Calculated properties

We ran SevenNet-0 (machine-learned potential) on In2AlP2As (P3m1, no. 156) (remark: without LO-TO splitting) and found that its top zone-centre optical mode is 384 cm⁻¹.

We ran r²SCAN on dhcp Al (P63/mmc, no. 194) (at 3 GPa) (remark: without LO-TO splitting) and found that its top zone-centre optical mode is 369 cm⁻¹.

We ran GGA-PBEsol on B2 FeRh (Pm-3m, no. 221) (-3% biaxial strain in the (001) plane) (remark: without LO-TO splitting) and found that its top zone-centre optical mode is 214 cm⁻¹.

When Sr2ScNbO6 (P4/mmm, no. 123) is calculated with MACE-MPA-0 (machine-learned potential) (remark: without LO-TO splitting), the top zone-centre optical mode is 759 cm⁻¹.

When MgPbN2 (R-3m, no. 166) is calculated with GGA-PBEsol (remark: without LO-TO splitting), the top zone-centre optical mode is 503 cm⁻¹.

When HfTiWN3 (P3m1, no. 156) is calculated with PET-OMAD-S (machine-learned potential) (remark: without LO-TO splitting), the top zone-centre optical mode is 581 cm⁻¹.

When In4AlP5 (R3m) is calculated with PET-MAD-S 1.6 (machine-learned potential) (remark: without LO-TO splitting), the top zone-centre optical mode is 439 cm⁻¹.

In the lab, Si0.5Ge0.5 (diamond-type random alloy, Fd-3m) shows a highest zone-centre phonon of 490 cm⁻¹ (film, 300 K, Raman scattering). When wurtzite SiGe (P63mc, no. 186) (+1.2% biaxial strain in the (0001) plane) is calculated with GFN1-xTB (tight binding) (remark: without LO-TO splitting), the top zone-centre optical mode is 324 cm⁻¹.

We ran LDA on Co2NiSn6 (P-3m1, no. 164) (remark: without LO-TO splitting) and found that its top zone-centre optical mode is 221 cm⁻¹.

We ran GGA-PBE on Ge2STe (Pm, no. 6) (-0.8% biaxial strain in the (001) plane) (remark: without LO-TO splitting) and found that its top zone-centre optical mode is 252 cm⁻¹.

When a sheet of GaS (-1.2% biaxial strain in its plane) is calculated with PET-OMat-S (machine-learned potential) (remark: without LO-TO splitting), the top zone-centre optical mode is 352 cm⁻¹.

We ran MACE-MPA-0 (machine-learned potential) on rock-salt LaAs (+1.5% uniaxial strain along [110], other dimensions held) (remark: without LO-TO splitting) and found that its top zone-centre optical mode is 121 cm⁻¹.

When W2RuPt (Pmm2) is calculated with SevenNet-l3i5 (machine-learned potential) (remark: without LO-TO splitting), the top zone-centre optical mode is 203 cm⁻¹.

When MgPdZn2 (Fm-3m) is calculated with PET-OMat-S (machine-learned potential) (remark: without LO-TO splitting), the top zone-centre optical mode is 256 cm⁻¹.

We ran GFN1-xTB (tight binding) on CoNiSi2 (P4/mmm) (-3.6% biaxial strain in the (100) plane, other dimensions held) (remark: without LO-TO splitting) and found that its top zone-centre optical mode is 391 cm⁻¹.

When TiWMoC2 (R3m, no. 160) is calculated with PET-OMat-S (machine-learned potential) (remark: without LO-TO splitting), the top zone-centre optical mode is 635 cm⁻¹.

We ran GGA-PBEsol on Cd5S2SeTe2 (R3m) (remark: without LO-TO splitting) and found that its top zone-centre optical mode is 276 cm⁻¹.

We ran GGA-PBE on Ag3Sn (Pm-3m) (on the lattice of Pt3Sn) (remark: without LO-TO splitting) and found that its top zone-centre optical mode is 195 cm⁻¹.

When rock-salt ZrN is calculated with GGA-PBEsol (remark: without LO-TO splitting), the top zone-centre optical mode is 501 cm⁻¹.

When Cs2Pb2Br3I3 (Pmm2, no. 25) is calculated with PET-MAD-S 1.6 (machine-learned potential) (remark: without LO-TO splitting), the top zone-centre optical mode is 148 cm⁻¹.

We ran PET-OMat-S (machine-learned potential) on LiLaCdP2 (Pmmm, no. 47) (remark: without LO-TO splitting) and found that its top zone-centre optical mode is 327 cm⁻¹.

When Cs2ClBr (P4/mmm, no. 123) (+3.6% biaxial strain in the (001) plane, other dimensions held) is calculated with GGA-PBEsol (remark: without LO-TO splitting), the top zone-centre optical mode is 110 cm⁻¹.

When Mn2Ag4GaSi (R-3m, no. 166) is calculated with PET-OMat-S (machine-learned potential) (remark: without LO-TO splitting), the top zone-centre optical mode is 186 cm⁻¹.

We ran PET-OMat-S (machine-learned potential) on TiSiC2 (P3m1, no. 156) (remark: without LO-TO splitting) and found that its top zone-centre optical mode is 810 cm⁻¹.